monoclinic Ag₂Te | r2SCAN+SOC (remark: doubtful) | density of states within about 0.4 eV of the Fermi level: 0.040 states/eV per atom
Lu2 O3, thin film exposing the (0001) face, about 12 Å thick, with Se for the outermost O | WC | ionization energy: 5.98 eV
(112̄0)-oriented Ba1 Bi1 Cd2 Sb1 surface (P3m1, No. 156), 7.4 Å film | DFT-PBE | electron affinity: 3.42 eV
(101̄0)-oriented Al1 Ti1 surface (P3̄m1, No. 164), 10.2 Å film | PET-OMat-S (machine-learned potential) | surface energy: 1.38 J/m2
(112̄0)-oriented Ag2 Bi1 Li4 Pb1 surface (R3m, No. 160), 11.8 Å film | r2SCAN+SOC | computed band gap: 0.00 eV
O1 S1 Zr1 (P3m1, No. 156), 2D sheet, 1 layer | rev-vdW-DF2 (remark: doubtful) | electron affinity: 3.20 eV
Ga1 In1 S1 Se1, germanium substituting for gallium in a sheet, 1 in 9 | PBEsol+D3 (remark: doubtful) | net spin moment of the cell: 0.500 μB | largest spin moment on one atom: 0.097 μB
(010)-oriented C2 Hf1 Nb1 surface (Pmmn, No. 59), 9.1 Å film | DFT-PBE | density of states within about 0.2 eV of the Fermi level: 0.231 states/eV per atom
C1 Hf4 N3 (Pm3̄m, No. 221) | optB86b-vdW | volume: 11.7 Å³/atom
(112̄0)-oriented Hg2 Mg1 S3 surface (P3m1, No. 156), 4.1 Å film | PBEsol+D3(BJ) (remark: doubtful: it includes the strain energy of another functional's geometry) | surface energy: 0.57 J/m2
Hf3 N4 Ti1 (R3̄m, No. 166) | DFT-PBEsol | density of states within about 0.4 eV of the Fermi level: 0.339 states/eV per atom
Tc3Ni (Pm-3m) | DFT-PBEsol | energy of formation: -0.01 eV/atom
(001)-oriented Ge1 Ni2 Si1 surface (P2₁, No. 4), 13.7 Å film | DFT (LDA) | mean distance to the nearest neighbour: 2.293 Å | distance between the film's outermost nuclei: 13.01 Å | shortest distance between two atoms: 2.172 Å
(100)-oriented Pd1 S1 Se1 surface (Pca2₁, No. 29), 5.8 Å film | DFT-r2SCAN | computed smallest direct gap: 1.101 eV; vs experiment: bulk Pd1 S1 Se1 (alloy, Pbca): band gap = 0.65 eV
S3 Se1 Sn2 (Pmc2₁, No. 26), 2D sheet, 1 layer | DFT (LDA) | computed band gap: 0.93 eV
Cd4 S1 Se2 Te1 (P4̄2m, No. 111) | Stillinger-Weber (force field) | volume: 28.4 Å³/atom
wurtzite HgTe, neutral missing tellurium atom, 36-atom cell | DFT (LDA) | computed gap between filled and empty levels: 0.089 eV
(010)-oriented As3 Ga1 In2 surface (Cc, No. 9), 12.6 Å film | vdW-DF-C09 | ionization energy: 4.91 eV
Al3 As3 In2 P2 (R3m, No. 160), neutral phosphorus on the arsenic site (site 2 of 3), 30-atom cell | DFT-PBEsol | mean outward shift of the defect site's first shell of neighbours: -0.062 Å | largest shift of a host atom: 0.063 Å
Cu1 O2 Sn1 (P4mm, No. 99), 2D sheet, 2 layers | PBE+D3(BJ) | work function: 5.12 eV
Cu1 H2 Li1 (I4̄2d, No. 122) | DFT-PBE | volume: 8.6 Å³/atom
(010)-oriented Cd1 Mg2 O3 surface (Immm, No. 71), 6.7 Å film | MACE-MPA-0 (machine-learned potential) | surface energy: 0.58 J/m2
wurtzite ZnS (P63mc), (11-20) surface, 7.7 Å film | HSE06@PBE | computed band gap: 3.75 eV; vs experiment: bulk ZnS (2H, P63mc): band gap = 3.91 eV (2 K, gap at Gamma)
(010)-oriented alpha-CsSO₂F surface, 6.3 Å film | DFT-PBEsol | mean distance to the nearest neighbour: 1.863 Å | distance between the film's outermost nuclei: 5.221 Å | shortest distance between two atoms: 1.468 Å
kyanite (Al₂SiO₅), neutral missing oxygen atom (site 9 of 10), 32-atom cell, from the pure elements | LAK (remark: doubtful: it includes the strain energy of another functional's geometry) | defect formation energy: 6.73 eV
(112̄0)-oriented Co1 Fe1 Mn1 surface (P3m1, No. 156), 4.8 Å film | DFT-PBE (remark: doubtful) | work function: 4.51 eV
Cr1 Ge1 Te3 (R3̄, No. 148), 2D sheet, 1 layer | DFT (LDA) | ionization energy: 5.16 eV
Mg1 O3 Sn1 (R32, No. 155) | HSEsol | computed band gap: 3.58 eV; vs experiment: Mg1 O3 Sn1 (phase not stated): optical gap = 3.38 eV (film, direct allowed, spray-deposited from 1:1 Mg:Sn solution, annealed at 500 C, Tauc plot)
Mo3 S4 Se2, 2D sheet | DFT-PBE (remark: doubtful) | electron affinity: 3.86 eV
CsBiO3 (Pm-3m) | DFT-PBEsol | Poisson's ratio (Hill average): 0.200 | longitudinal speed of sound in a polycrystal: 4.717 km/s | transverse speed of sound in a polycrystal: 2.889 km/s | elastic Debye temperature: 374.6 K
Ta3Nb4VN8 (Cm), neutral Nb vacancy (site 3 of 4), 32-atom cell, from the pure elements | DFT-PBEsol | defect formation energy: 3.69 eV
Hf1 Se1 Te1 (P3m1, No. 156), 2D sheet, 3 layers | LDA (VWN) | computed band gap: 0.00 eV